Calculated properties

rock-salt CrN (Fm-3m) by HSEsol -> isotropic shear modulus 218 GPa, isotropic Young's modulus 524 GPa, isotropic Poisson's ratio 0.201, elastic constant C11 681 GPa, elastic constant C12 97.2 GPa, elastic constant C13 97.2 GPa [experiment: Young's modulus 400 GPa (B1-NaCl); CrN (Fm-3m): Poisson's ratio 0.22 (film), C11 540 GPa (film, X-ray diffraction strain analysis of a polycrystalline coating)]
YCu2 (Imma) by r2SCAN+D3 -> isotropic shear modulus 19.8 GPa, isotropic Young's modulus 55.4 GPa, isotropic Poisson's ratio 0.401, elastic constant C11 143 GPa, elastic constant C12 68.9 GPa, elastic constant C13 100 GPa
sillenite-type Bi₁₂TiO₂₀ by PBE0 -> isotropic shear modulus 27.5 GPa, isotropic Young's modulus 70.9 GPa, isotropic Poisson's ratio 0.291, elastic constant C11 119 GPa, elastic constant C12 25.4 GPa, elastic constant C13 25.4 GPa [experiment: C11 125 GPa (295 K), C12 26 GPa (295 K, piezoelectric resonance)]
rhombohedral bismuth telluride by r2SCAN+rVV10 -> isotropic shear modulus 18.3 GPa, isotropic Young's modulus 45.5 GPa, isotropic Poisson's ratio 0.243, elastic constant C11 70.1 GPa, elastic constant C12 18.8 GPa, elastic constant C13 18.5 GPa [experiment: shear modulus 18 GPa (polycrystal, 300 K, resonant ultrasound), Young's modulus 32.4 GPa (single crystal, bulk, nanoindentation), C11 68.5 GPa (280 K, ultrasound), C12 21.77 GPa (single crystal, 300 K), C13 27.04 GPa (single crystal, 300 K, sound velocity)]
C15 HfV2 (Fd-3m) by vdW-DF-cx -> isotropic shear modulus 3.59 GPa, isotropic Young's modulus 10.7 GPa, isotropic Poisson's ratio 0.489, elastic constant C11 163 GPa, elastic constant C12 152 GPa, elastic constant C13 152 GPa [experiment: Poisson's ratio 0.37 (300 K, ultrasonic), C11 128 GPa (Laves C15, 200 K), C12 102 GPa (Laves C15, 200 K)]
K₂SO₄ (potassium sulfate) (Pnma) by DFT (r2SCAN) -> isotropic shear modulus 18.6 GPa, isotropic Young's modulus 47.3 GPa, isotropic Poisson's ratio 0.271, elastic constant C11 63.1 GPa, elastic constant C12 23.5 GPa, elastic constant C13 22.0 GPa [experiment: shear modulus 17.4 GPa, Young's modulus 44.1 GPa, Poisson's ratio 0.27]
Cr₂GaC (chromium gallium carbide) (P6₃/mmc) by vdW-DF3-opt2 -> isotropic shear modulus 120 GPa, isotropic Young's modulus 294 GPa, isotropic Poisson's ratio 0.228, elastic constant C11 322 GPa, elastic constant C12 81.3 GPa, elastic constant C13 122 GPa
GdVO4 (I41/amd) by RPBE -> isotropic shear modulus 42.2 GPa, isotropic Young's modulus 112 GPa, isotropic Poisson's ratio 0.324, elastic constant C11 181 GPa, elastic constant C12 34.6 GPa, elastic constant C13 72.8 GPa
dwornikite (NiSO₄·H₂O) by DFT (r2SCAN) -> isotropic shear modulus 34.1 GPa, isotropic Young's modulus 87.8 GPa, isotropic Poisson's ratio 0.289, elastic constant C11 166 GPa, elastic constant C12 71.5 GPa, elastic constant C13 41.4 GPa
orthorhombic LaGaO3 (Pnma) by BEEF-vdW -> isotropic shear modulus 74.3 GPa, isotropic Young's modulus 191 GPa, isotropic Poisson's ratio 0.285, elastic constant C11 216 GPa, elastic constant C12 97.2 GPa, elastic constant C13 92.6 GPa
1T-vanadium diselenide by DFT (LDA) -> isotropic shear modulus 36.4 GPa, isotropic Young's modulus 88.9 GPa, isotropic Poisson's ratio 0.221, elastic constant C11 174 GPa, elastic constant C12 37.3 GPa, elastic constant C13 27.5 GPa
corundum-type vanadium sesquioxide by HSEsol -> isotropic shear modulus 101 GPa, isotropic Young's modulus 266 GPa, isotropic Poisson's ratio 0.315, elastic constant C11 366 GPa, elastic constant C12 162 GPa, elastic constant C13 183 GPa [experiment: shear modulus 81.2 GPa (α-Al2O3 type (trigonal), single crystal, 298 K, Hill average, ultrasonic pulse), Poisson's ratio 0.294 (α-Al2O3 type (trigonal), single crystal, 298 K, Hill average, ultrasonic pulse), C11 256 GPa (high-temperature metallic phase, 273 K), C12 71 GPa (trigonal, single crystal, 293 K, ultrasonic), C13 148 GPa (trigonal, single crystal, 293 K, ultrasonic)]
O'3-sodium nickel oxide by B3LYP -> isotropic shear modulus 79.2 GPa, isotropic Young's modulus 195 GPa, isotropic Poisson's ratio 0.229, elastic constant C11 195 GPa, elastic constant C12 69.7 GPa, elastic constant C13 49.5 GPa
filled skutterudite CeFe4P12 (Im-3) by PBE+D3 -> isotropic shear modulus 143 GPa, isotropic Young's modulus 337 GPa, isotropic Poisson's ratio 0.180, elastic constant C11 382 GPa, elastic constant C12 71.6 GPa, elastic constant C13 71.6 GPa
pyrite iron disulfide by r2SCANh -> isotropic shear modulus 145 GPa, isotropic Young's modulus 324 GPa, isotropic Poisson's ratio 0.120, elastic constant C11 387 GPa, elastic constant C12 19.9 GPa, elastic constant C13 19.9 GPa [experiment: shear modulus 125.7 GPa (295 K, Voigt-Reuss-Hill average of measured elastic constants), Young's modulus 286.8 GPa (pyrite, 298 K, average value), Poisson's ratio 0.15 (pyrite), C11 361 GPa (cubic, single crystal), C12 31 GPa (pyrite, single crystal, 298 K)]
Mn2Al3Si3O11(OH)3 (P21/m) by AM05 -> isotropic shear modulus 75.6 GPa, isotropic Young's modulus 190 GPa, isotropic Poisson's ratio 0.260, elastic constant C11 208 GPa, elastic constant C12 87.2 GPa, elastic constant C13 77.8 GPa